crystal	symmetry	system	method	remark	result	lab value
Mg4CrS5	Cc	temperature: 300	HSE06	without scattering by spins	highest principal lattice thermal conductivity at 300 K from the Peierls–Boltzmann equation with the HSE06 hybrid functional 6.57 W m-1 K-1; average isotopically pure lattice thermal conductivity at 300 K (BTE, HSE06) 5.73 W m-1 K-1; a-axis lattice thermal conductivity at 300 K (BTE, HSE06) 6.04 W m-1 K-1; bb component of the lattice thermal conductivity tensor at 300 K (BTE with HSE06 force constants) 5.46 W m-1 K-1; lattice thermal cond. κ_latt ∥ c (T = 300 K, HSE06, Boltzmann eq.) 5.00 W m-1 K-1	-
Ni3PtZn4	I4/mmm	-	r²SCAN	-	minimum over directions of the r2SCAN phonon-limited resistivity ρ at 300 K 2.85 μΩ-cm; r2SCAN electrical resistivity anisotropy ratio (max/min) 1.96; electrical resistivity due to phonon scattering at 77 K, calculated with Ziman's formula and the r2SCAN functional 0.72 μΩ-cm; temperature coefficient of the phonon-limited resistivity at 300 K in r2SCAN 0.356 % per K; electron momentum relaxation time at 300 K (Drude model) 28.8 fs; r2SCAN plasma frequency 6.33 eV	-
Cs4RbSiBiAs2	P21/m	-	r²SCAN	-	density 4.35 g/cm3; decomposition energy (negative if stable) 31 meV per atom; atomization energy per atom 2.33 eV per atom	-
TlAgTe2	I-42d	-	r2SCAN+rVV10	-	formation energy from the elements -0.1 eV per atom	TlAgTe2 (I-4m2): formation enthalpy = -62.1 kJ/mol (298 K, EMF)
LiSrAsO4	P63	-	r²SCAN	-	density 4.08 g/cm3; decomposition energy (negative if stable) 20 meV per atom; atomization energy per atom 4.85 eV per atom	-
(11-21)-oriented CsCu3Se3 surface	P63/mcm	-	r2SCAN+rVV10	perhaps lowered by a distortion	specific surface energy 0.1 J/m^2	-
ordered BeSn0.5Si0.5P2	I-4	-	HSE06	-	calculated smallest direct gap 1.91 eV	-
Ca2Zn3Al5	Ibam	-	r2SCAN, from the Fermi surface	-	average Drude plasma frequency 4.56 eV	-
Sr2NiH6	Cmce	-	Meep, on r2SCAN with the gap of HSE06	-	wire-grid polarizer extinction ratio at 193 nm 24.4 dB; 193 nm transmittance as a wire-grid polarizer 33 %	-
Ba4PdAs2	I-42d	temperature: 600, bands: hse06, carriers: electrons, doping: 19	strained cells' stresses (r2SCAN+rVV10)	-	AMSET input longitudinal modulus 57 GPa	-
Nb2S3I4	C2	-	r2SCAN+D4	-	formation energy from the elements -0.7 eV per atom	-
PtTe	P-3m1	-	r2SCAN+D4	-	mean atomic volume 24 A^3/atom	PtTe (P63/mmc): volume = 19.93 Å³/atom (diffraction)